formula  space group  system  observed  functional  remark  result
HfOS3Sn  Cm  -  -  r2SCAN  -  electron effective mass 0.43 mₑ
cubic barium chloride(110) surface  Fm-3m  d_slab = 12.9 Å  -  PBE  -  calculated band gap 4.72 eV
GeN4Sn2(010) surface  P21/m  d_slab = 6.6 Å  -  RPBE  -  ionization potential (IP) 5.54 eV
RuNiAl2  P4/mmm  Co substituting for Ru, 1 in 8  -  PBE  -  density of electronic states g(E) within roughly 0.4 eV on either side of the Fermi level 0.356 states/eV per atom
NiCuO4  Imma  (110) surface, 4.0 Å film  -  r2SCAN  -  work function Φ 6.81 eV
Ir3O8W  Cmmm  neutral interstitial H atom (H(i)), 24-atom host supercell  -  PBE  -  density of electronic states g(E) within roughly 0.4 eV on either side of the Fermi level 0.398 states/eV per atom
Ni3Te2(010) surface  P21/m  d_slab = 3.8 Å  -  LDA  -  work function Φ 4.78 eV
MoVS4  P-6m2  neutral V interstitial, 24-atom cell  -  LDA  -  density of electronic states g(E) within roughly 0.4 eV on either side of the Fermi level 0.404 states/eV per atom; degree of spin polarisation around EF 24.56 %; total spin moment per cell 1.161 μ_B; largest local magnetic moment (spin contribution) 0.820 μ_B
GaAl2PAs2  P3m1  (11-20) surface, 7.9 Å film  -  PBE  -  electron affinity (EA) 4.21 eV
4H-zinc sulfide(11-20) surface  P63mc  d_slab = 9.6 Å  ZnS (phase not stated): ionisation energy = 7.5 eV (photothreshold)  PBE  -  ionization potential (IP) 6.15 eV
AgBi2CuLi4  R3m  neutral Li on the Ag site (Li(Ag)), 32-atom supercell, referenced to the pure elements  -  PBE  -  defect formation energy -0.68 eV
B2 MnPd(110) surface  Pm-3m  d_slab = 4.3 Å  -  r2SCAN  not the ground state; doubtful: it includes the strain energy of another functional's geometry  γ_surf 1.36 J/m²
germanium nitride (Ge3N4)  I-43d  -  Ge3N4 (phase not stated): formation enthalpy = -67 kJ/mol (298 K)  PET-OMat-S+D3(BJ) (machine-learned potential)  -  ΔEf -0.17 eV atom⁻¹
PZT 50/50 (Pb2ZrTiO6)  Pmm2  neutral O vacancy defect (Vac(O)) (next to 1 Ti and 1 Zr), 30-atom supercell, referenced to the pure elements  -  PBE  -  defect formation energy 4.94 eV
PdNiGe2  Pmn21  (100) surface, 5.3 Å film  -  PBE  -  density of electronic states g(E) within roughly 0.2 eV on either side of the Fermi level 0.447 states/eV per atom
Li3AlGa2O6  C2/m  -  -  GW (G0W0@PBE)  -  calculated band gap 3.86 eV
RbYCdAs2  Cmc21  (010) surface, 22.5 Å film  -  PBE0@PBE  -  calculated smallest valence-to-conduction band gap at the same k-point 1.660 eV
Al4Cu2NiRu  Cmmm  -  -  PBE  -  unit cell dimension a 5.874 Å; b-axis lattice constant 8.454 Å; lattice parameter c 4.207 Å
GeSiTi(001) surface  P2/c  d_slab = 9.1 Å  -  PBE  -  work function Φ 4.65 eV
B4N2PAs  P3m1  (11-20) surface, 4.4 Å film  -  PBE  -  density of electronic states g(E) within roughly 0.2 eV on either side of the Fermi level 0.109 states/eV per atom
CSnZr2 MAX phase(11-20) surface  P63/mmc  d_slab = 8.4 Å  -  LDA  -  density of electronic states g(E) within roughly 0.2 eV on either side of the Fermi level 0.502 states/eV per atom
CIn2S  R3m  -  -  PBEsol  -  unit cell dimension a 3.791 Å; lattice parameter c 19.80 Å; D_calc 5.535 g/cm^3; average nearest-neighbor distance 2.266 Å; minimum distance between any two atoms 2.147 Å
Al2LaPb2  P-3m1  neutral Al on the Pb site (Al(Pb)), 30-atom supercell, referenced to the pure elements  -  PBE  -  defect formation energy 0.07 eV
GaInO2  P3m1  atomically thin sheet, 2-layer  -  PBE+D3(BJ)  doubtful  work function Φ 4.50 eV
Cr  Im-3m  -  volume = 11.99 Å³/atom (diffraction)  PBE  doubtful  volume per atom 11.6 Å3/atom
Hf2Pd  I4/mmm  neutral Pd on the Hf site (Pd(Hf)), 27-atom host supercell  -  PBEsol  -  density of electronic states g(E) within roughly 0.4 eV on either side of the Fermi level 0.781 states/eV per atom
Li4AgCuSb2  R3m  (11-20) surface, 6.9 Å film  -  PBE  doubtful: the gap is so narrow that the bands may be crossed or inverted  calculated smallest valence-to-conduction band gap at the same k-point 0.126 eV
LaY3O6  P3m1  Zr substituting for Y (site 1 of 3), 1 in 12  -  r2SCAN  doubtful: the moment doesn't fit the electron count, so bands are partly filled on this k-mesh  calculated widest band gap in the vicinity of the Fermi level 4.262 eV; calculated ε(lowest unoccupied) − ε(highest occupied) 0.000 eV
fcc rhodium(001) surface  -  d_slab = 3.8 Å  Rh (Fm-3m): work function = 4.98 eV (thermionic emission)  PBE  -  work function Φ 5.18 eV
AlAs3GaIn  Imm2  -  -  PBE  -  Voigt–Reuss–Hill shear modulus 33.94 GPa; modulus of elasticity (Hill average) 85.26 GPa
C2SiSn  P3m1  -  -  PBE  -  elastic constant C13 56.06 GPa; elastic constant C33 386.7 GPa; elastic constant C44 94.92 GPa
WMoO6  Pm  -  -  rev-vdW-DF2  -  unit cell dimension a 3.842 Å; b-axis lattice constant 3.740 Å; lattice parameter c 7.292 Å; D_calc 6.127 g/cm^3; average nearest-neighbor distance 1.788 Å; conventional unit-cell parameter β 103.6 deg